Simulation summary

Formula & Symmetry & experimental value & Functional & Volume per atom [Å^3/atom] \\
\hline
NP-LaPtSn & - & volume 23.63 Å³/atom (diffraction) & r2SCAN & 24.2 \\
BCa₃N₃ & P4/mmm & volume 14.78 Å³/atom (diffraction) & r2SCAN+rVV10 & 14.4 \\